DFT-HSE06 run on Cs3Sn3Bi (R3m, no. 160) finished: calculated VBM–CBM gap = 1.27 eV
DFT-r2SCAN run on SrRu2O6 (P-31m, no. 162) finished: magnetovolume expansion = 1.19 %, unit-cell deformation Σ_M between spin-polarised and non-spin-polarised structures = 1.01 %
DFT-HSE06 run on K4HfSe4 (P-43m) finished: magnetic moment = 0.00 μB per atom
DFT-r2SCAN run on Ta2CoNi2 (I4/mmm, no. 139) finished: magnetic moment = 0.00 μB per atom
DFT-r2SCAN run on LaPtGa (Pnma, no. 62), no spin finished: volumetric mass density = 10.35 g/cm^3, cohesive energy (E_coh) = 5.27 eV/atom, DOS at E_F = 0.50 per eV per atom
DFT-HSE06 run on Ca(BF4)Br (R3m, no. 160) finished: calculated direct gap E_g^dir = 6.39 eV
DFT-r2SCAN run on ReCoP (Pnma), no spin finished: cell volume per atom = 11.6 Å³/atom
DFT-HSE06 run on Rb2MgHfO4 (P2/m, no. 10) finished: calculated VBM–CBM gap = 4.76 eV
DFT-r2SCAN run on PdSb2O6 (P42/mnm, no. 136) finished: cell volume per atom = 11.9 Å³/atom
DFT-r2SCAN run on CsLiPbTe2 (I-4m2) finished: cell volume per atom = 40.3 Å³/atom
PBE linear response, Monte Carlo run on Heusler Ni2MnSn (Fm-3m), transition: Curie finished: Curie temperature from linear response = 356 K [experiment: Curie temperature 342 K]
DFT-r2SCAN run on KC2N3 (Amm2, no. 38) finished: cell volume per atom = 21.6 Å³/atom [experiment: KC2N3 (P21/c): volume 15.18 Å³/atom (diffraction)]
DFT-r2SCAN run on BaReIr5P2 (I4/mmm), no spin finished: cell volume per atom = 17.3 Å³/atom
r²SCAN+rVV10 run on Mg3CdTe4 (P-43m, no. 215) finished: cell volume per atom = 33.7 Å³/atom
DFT-r2SCAN run on LiLa2TaO6 (P21/c) finished: E_form = -3.39 eV/atom
DFT-r2SCAN run on LiAlCr2N4 (Pnnm) finished: bulk modulus B = 274 GPa
r²SCAN+U run on rutile CrO2 (P42/mnm, no. 136) finished: volumetric mass density = 4.90 g/cm^3, DOS at E_F = 0.14 per eV per atom [experiment: density 4.8 g/cm³ (powder)]
HSEsol run on Cs3BiSe3 (P213, no. 198) finished: calculated direct gap E_g^dir = 2.84 eV, calculated SOC-corrected band gap = 2.58 eV, volumetric mass density = 4.77 g/cm^3, ΔE vs. competing phases = -62 meV atom⁻¹
DFT-r2SCAN run on MgNiGa2 (Cmcm, no. 63) finished: volumetric mass density = 6.06 g/cm^3, ΔE vs. competing phases = -11 meV atom⁻¹, cohesive energy (E_coh) = 3.35 eV/atom, DOS at E_F = 0.33 per eV per atom
DFT-HSE06 run on Tl3NbTe4 (I-43m) finished: calculated direct gap E_g^dir = 1.82 eV
r²SCAN+U run on BeAlVO4 (Cmcm) finished: magnetic moment = 0.00 μB per atom
r²SCAN+U run on LiMgFeO3 (Imm2, no. 44) finished: E_form = -2.31 eV/atom
r²SCAN+U run on Ba6Mo2Tc3O18 (R-3m, no. 166) (remark: the magnetic order is undecided) finished: largest atom-resolved magnetic moment = 1.54 μB, magnetization = 0.09 T
r²SCANh run on Li4ZnO3 (Cm, no. 8) finished: calculated VBM–CBM gap = 4.50 eV
DFT-HSE06 run on CaLuAlO4 (I4mm) finished: calculated direct gap E_g^dir = 6.13 eV
RPBE run on SrCa2Zr2O7 (Cmc21, no. 36), compare: mixture finished: RPBE equilibrium volume = 14.57 Å³/atom, RPBE enthalpy of formation ΔH_f at 0 K = -3.046 eV/atom
r²SCAN+rVV10 run on K2NiCl6 (R-3m, no. 166) finished: magnetic moment = 0.00 μB per atom
PBEsol+DMFT at 600 K, paramagnetic run on KCuCoS2 (I-4m2, no. 119), kelvin: 600 finished: calculated energy gap of the paramagnetic state from dynamical mean-field theory = 2.1 eV, largest screened local moment along one axis from paramagnetic DMFT = 2.8 μB, maximum DMFT instantaneous local moment √⟨m_z²⟩ = 2.83 μB
DFT-r2SCAN run on RbCd(CO3)F (P-6c2) finished: cell volume per atom = 15.3 Å³/atom [experiment: volume 15.23 Å³/atom (293 K, diffraction)]
r²SCAN+rVV10 run on RbYb2Br5 (I4/mcm, no. 140) finished: cell volume per atom = 29.3 Å³/atom
DFT-PBE run on NbVS2 (P-3m1) finished: volumetric mass density = 5.90 g/cm^3, ΔE vs. competing phases = 99 meV atom⁻¹, cohesive energy (E_coh) = 5.55 eV/atom, DOS at E_F = 0.78 per eV per atom
r²SCAN+rVV10 run on Mn2Fe6O11 (P2, no. 3) finished: magnetic moment = 0.00 μB per atom